* Ca3RhC4 (C2/m): r2SCAN, from the Fermi surface directionally averaged Drude plasma energy 2.47 eV
* chromium niobate (I41md, no. 109): r2SCAN+U shear elastic modulus 107 GPa, Young's modulus of elasticity 277 GPa [experimental value: CrNbO4 (alloy, P42/mnm): shear modulus = 100 GPa, Young's modulus = 253 GPa]
* Mo2Ba3O9 (C2/c, no. 15): HSEsol, of the electrons alone, at long wavelengths RI 2.093, Δn 0.119
* InMg2Sm3 (P4/mmm, no. 123): r2SCAN atomic volume 28.4 Å³/atom
* InSc3S6 (I41/amd, no. 141): r2SCAN+rVV10 atomic volume 22.7 Å³/atom
* GdBN2 (R-3c, no. 167): HSE06 calculated band-gap energy 3.41 eV
* Hg3Cl2 (Fdd2, no. 43): r2SCAN+D4 magnetic moment per atom 0.00 Bohr magnetons per atom
* trinickel silicide (Pm-3m, no. 221): r2SCAN+rVV10 atomic volume 10.3 Å³/atom